DFT results

Compound & Space group & Case & Functional & Result & measured \\
\hline
Ag2CoCu & P4/mmm & - & EAM (force field) & volume 15 Å³ per atom & - \\
Al2Ga4PSb5 & P3m1 & - & hybrid DFT (HSE06) & calculated smallest direct gap 0.455 eV & - \\
Ga2SeTe2 & R-3m & at the lattice parameters of Sb2SeTe2 & HISS+SOC & calculated band gap 0.0 eV & unstrained Ga2SeTe2 (defect zincblende, vacancies without long-range order, F-43m): band gap = 1.27 eV (optical transmission and reflectance) \\
Ba2NbO4 & I4/mmm & - & BEEF-vdW & energy of formation -2.9 eV per atom & - \\
strontium dioxide (SrO2) & I4/mmm & P = 9 GPa & DFT (PBEsol) & volume 13 Å³ per atom & SrO2 (I4/mmm) at ambient pressure: volume = 13.76 Å³/atom (diffraction) \\
ZnMn4Se2Te3 & I-4m2 & - & MACE-MPA-0 (machine-learned potential) & lowest optical phonon at the zone centre (negative if imaginary) 36.26 cm⁻¹ & - \\
4H-germanium carbide & - & -4.5% strain applied along the [0001] axis & LMBJ & mean electron mass 0.36 electron masses & - \\
AuRuSc2 & Pm-3m & - & TASK & calculated band gap 0.0 eV & - \\
AuPt2Sc & P4/mmm & - & PET-OMAD-S (machine-learned potential) & lowest optical phonon at the zone centre (negative if imaginary) 108.9 cm⁻¹ & - \\
CuLa3Se7Sn & P63 & - & DFT (r2SCAN) & lattice constant a 10.77 Å; lattice constant c 6.363 Å; density 5.982 g/cm³; mean distance to the nearest neighbour 2.585 Å; shortest distance from Cu to its first shell of neighbours 2.374 Å; longest distance from Cu to its first shell of neighbours 2.374 Å & a = 10.721, c = 6.277 Å (hexagonal), density = 6.1208 g/cm³ (hexagonal, calculated from X-ray cell) \\
CuPd3Pt2 & P4/mmm & uniaxial [100] strain of +1.6%, laterally clamped & hybrid DFT (HSE06) & calculated band gap 0.0 eV & - \\
Co2Hf3Ir2Si5 & Pmm2 & - & DFT (r2SCAN) & energy of formation -0.7 eV per atom & - \\